First-principles data

Q: What does PBEsol give for In$_4$AlPAs$_4$ (space group Cm, monoclinic) (biaxial ε$_∥$ = -2%, (010) plane) (remark: doubtful: the gap is so narrow that the bands may be inverted)?
A: The m$_e$* is 0.03 m_0.

Q: What does revTPSS give for cubic SrTiO$_3$ (space group Pm$\bar{3}$m, cubic)?
A: The cell volume per atom is 12.1 Å³/atom.
In the lab, SrTiO3 (Pm-3m) shows a volume of 11.91 Å³/atom (diffraction).

Task: estimate the PBE+D3 result for zinc-blende GaAs (space group F-43m).
Answer: hole effective mass (harmonic mean over directions) 0.051 m_0
When GaAs (F-43m) is measured, the hole mass is 0.45 m_e (zincblende).

Q: What does PBEsol give for MnAg$_3$ (space group Pmm2, orthorhombic)?
A: The formation energy is 0.23 eV atom⁻¹.

Q: What does MACE-MPA-0 (machine-learned potential) give for Ti$_3$PtSi$_4$ (space group Pm, monoclinic)?
A: The lowest optical-branch frequency at the BZ center (negative for an imaginary mode) is 69.55 1/cm.

Q: What does PBEsol give for LaCo$_2$GeSi (space group I4mm, tetragonal)?
A: The cell volume per atom is 16.3 Å³/atom.

Q: What does rSCAN give for Mg4Zn3O7 (space group R-3m) (R-3m order with 43% unlike pairs) (remark: doubtful: it includes the strain energy of another functional's geometry)?
A: The energy difference ΔE with respect to the R3m ordered configuration is -0.880 meV/atom.

Task: estimate the r²SCAN result for CaPbSn$_2$O$_6$ (space group Pmm2, orthorhombic).
Answer: calculated E$_g$ (direct) 2.626 eV

Task: estimate the LDA+U result for TiO2 (space group P3221).
Answer: m$_e$* 1.40 m_0
Experimentally, TiO2 (anatase, I41/amd) has an electron mass of 1 m_e (approximate).

Q: What does PET-MAD-S 1.6 (machine-learned potential) give for In$_2$GaAlS$_6$ (space group P$\bar{6}$m2, hexagonal)?
A: The cell volume per atom is 20.9 Å³/atom.

Task: estimate the RPBE result for SnGe$_2$O$_6$ (space group C222, orthorhombic) (remark: without LO-TO splitting).
Answer: top zone-centre optical mode 948 1/cm

Q: What does PBE give for Ti4Pt3RuSi8 (space group Pm)?
A: The cell volume per atom is 15.7 Å³/atom.

Q: What does EAM (force field) give for Fe$_3$Co (space group R$\bar{3}$m, rhombohedral) (uniaxially strained by +0.5% along [11$\bar{2}$0])?
A: The cell volume per atom is 11.6 Å³/atom.

Q: What does PBE give for MgScLuO4 (space group Aem2) (at 6 GPa)?
A: The calculated band-gap energy is 3.75 eV.

Q: What does r²SCAN give for Cu2ZnGeTe4 (space group I-42m) (at 4 GPa)?
A: The cell volume per atom is 25.5 Å³/atom.

Q: What does PET-OMat-S (machine-learned potential) give for ordered Ga$_{0.5}$Al$_{0.5}$N (space group P3m1, trigonal) (uniaxially strained by -0.75% along [0001]) (remark: without LO-TO splitting)?
A: The top zone-centre optical mode is 695 1/cm.

Task: estimate the PBE result for BaGa2Al2 (space group C2/m) (remark: doubtful).
Answer: N(E) within ~0.2 eV of E$_F$ 0.285 states/eV per atom

Task: estimate the PBEsol result for MgZnGa$_4$O$_8$ (space group F$\bar{4}$3m, cubic).
Answer: lattice parameter a 8.354 Å, mass density 5.657 g/cm3 and mean distance to the closest neighbouring atom 1.978 Å

Task: estimate the PBEsol result for Ti$_4$CN$_3$ (space group Pmmm, orthorhombic) (external pressure of 9 GPa).
Answer: cell volume per atom 9.2 Å³/atom

Task: estimate the LDA result for In$_6$P$_2$As$_3$Sb (space group P3m1, trigonal).
Answer: N(E) within ~0.4 eV of E$_F$ 0.447 states/eV per atom

Q: What does rSCAN give for Ba$_2$ZrTiO$_6$ (space group P4mm, tetragonal)?
A: The calculated E$_g$ (direct) is 2.331 eV.

Q: What does PBE+D3(BJ) give for AuGaH$_4$ (space group Cmmm, orthorhombic)?
A: The N(E) within ~0.2 eV of E$_F$ is 0.034 states/eV per atom.

Q: What does LDA give for Si4GeCSn2 (space group Cm) (+1.5% biaxial strain in the (001) plane)?
A: The cell volume per atom is 20.3 Å³/atom.

Q: What does r²SCAN give for CdZn$_2$HgSe$_2$Te$_2$ (space group Cmm2, orthorhombic) (+2.25% [010]/[100] shear strain)?
A: The ΔE vs. the undeformed cell is 0.581 meV/atom and the τ is 0.286 GPa.